Q: What does DFT-PBEsol give for YZrInAl (P4mm) (remark: without LO-TO splitting)?
A: The top zone-centre optical mode is 239 cm^-1.

Task: estimate the HSE06+D3(BJ) result for Y2H2SeS3 (Pm) (remark: without LO-TO splitting).
Answer: top zone-centre optical mode 2665 cm^-1

Q: What does Stillinger-Weber (force field) give for CdZn3Se4 (P-4m2) (-1.5% biaxial strain parallel to (110)) (remark: without LO-TO splitting)?
A: The top zone-centre optical mode is 334 cm^-1.

Task: estimate the PET-MAD-S 1.6 (machine-learned potential) result for In2AsBi (I-42d) (remark: without LO-TO splitting).
Answer: top zone-centre optical mode 207 cm^-1

Task: estimate the DFT-r2SCAN result for AgSbF6 (R-3) (remark: doubtful: it relaxed to a cell whose proportions differ from the given one's by over 8%; without LO-TO splitting).
Answer: top zone-centre optical mode 631 cm^-1

Q: What does r2SCAN+D3(BJ) give for BiSb3Se6 (Cm) (remark: without LO-TO splitting)?
A: The top zone-centre optical mode is 206 cm^-1.

Task: estimate the DFT-PBEsol result for MAX-phase Nb2GaC (biaxially strained by +2.4% in the (11-20) plane, cell otherwise fixed) (remark: without LO-TO splitting).
Answer: top zone-centre optical mode 641 cm^-1

Task: estimate the MACE-MPA-0 (machine-learned potential) result for Ca2NiPtIn4 (Amm2) (remark: without LO-TO splitting).
Answer: top zone-centre optical mode 169 cm^-1

Q: What does DFT-PBEsol give for Ca2N2Cl (C2/c) (remark: without LO-TO splitting)?
A: The top zone-centre optical mode is 1307 cm^-1.

Task: estimate the DFT-PBEsol result for InGa3P3Sb (P3m1) (+1.6% biaxial strain parallel to (11-20)) (remark: without LO-TO splitting).
Answer: top zone-centre optical mode 348 cm^-1

Task: estimate the PET-OMat-S (machine-learned potential) result for MgHg2Se2Te (Cmc21) (remark: without LO-TO splitting).
Answer: top zone-centre optical mode 267 cm^-1

Q: What does DFT-HSE06 give for HfNbZnC (P-3m1) (remark: without LO-TO splitting)?
A: The top zone-centre optical mode is 661 cm^-1.

Task: estimate the DFT-r2SCAN result for Li3Cl2At (Imm2) (+2.4% biaxial strain parallel to (001)) (remark: without LO-TO splitting).
Answer: top zone-centre optical mode 366 cm^-1

Task: estimate the DFT-r2SCAN result for K2SrSnTe4 (I-42m) (-0.75% uniaxial strain along [100]) (remark: without LO-TO splitting).
Answer: top zone-centre optical mode 180 cm^-1

Q: What does PET-OMAD-S (machine-learned potential) give for BeGeAs2 (I-42d) (remark: without LO-TO splitting)?
A: The top zone-centre optical mode is 551 cm^-1.

Task: estimate the GFN1-xTB (tight binding) result for hexagonal-diamond Ge (uniaxially strained by +2% along [1-100], zero transverse strain) (remark: without LO-TO splitting).
Answer: top zone-centre optical mode 224 cm^-1
Measurements on unstrained Ge (4-layer polytype, P63/mmc) find a highest zone-centre phonon of 299 cm⁻¹ (powder, Raman).

Q: What does DFT-r2SCAN give for Ag2AuIn (P4/mmm) (lattice parameters set to Pd2AuIn values) (remark: without LO-TO splitting)?
A: The top zone-centre optical mode is 192 cm^-1.

Q: What does DFT-r2SCAN give for CsGeO6I (P312) (remark: without LO-TO splitting)?
A: The top zone-centre optical mode is 710 cm^-1.

Q: What does DFT-PBEsol give for TiTa2W3N6 (P3m1) (remark: without LO-TO splitting)?
A: The top zone-centre optical mode is 623 cm^-1.

Task: estimate the r2SCAN+D3(BJ) result for HfTiTe4 (P2/m) (pressurized to 1.5 GPa) (remark: without LO-TO splitting).
Answer: top zone-centre optical mode 254 cm^-1

Task: estimate the DFT-r2SCAN result for BaCu2SiS4 (I-42m) (on the lattice of SrCu2SiS4) (remark: without LO-TO splitting).
Answer: top zone-centre optical mode 539 cm^-1

Q: What does DFT-HSE06 give for TiNi2 (Fd-3m) (ε_[001] = -1.6%, uniaxial) (remark: without LO-TO splitting)?
A: The top zone-centre optical mode is 423 cm^-1.

Q: What does DFT-r2SCAN give for InAl2B2N5 (Imm2) (+3% uniaxial strain along [001]) (remark: without LO-TO splitting)?
A: The top zone-centre optical mode is 936 cm^-1.

Task: estimate the vdW-DF2 result for HfPdAgGa (F-43m) (remark: without LO-TO splitting).
Answer: top zone-centre optical mode 123 cm^-1